Benchmark for Mg5Ga2 (Ibam)

Volume: measured: 20.68 Å³/atom (diffraction) | calculated: DFT-r2SCAN 20.15 Å³/atom; DFT-PBE 20.73 Å³/atom; DFT (LDA) 19.3 Å³/atom
Debye temperature: measured: 200 K (orthorhombic, polycrystal, resistivity) | calculated: DFT-r2SCAN 367 K
Formation energy: measured: -48.53 kJ/mol, or -0.07185 eV/atom (formation enthalpy, derived from measured fusion and liquid mixing enthalpies, fusion and mixing calorimetry); -76.3 kJ/mol, or -0.11297 eV/atom (formation enthalpy, referred to solid Mg and solid Ga) | calculated: DFT-r2SCAN -0.142 eV/atom; DFT (LDA) -0.145 eV/atom; DFT-PBE -0.127 eV/atom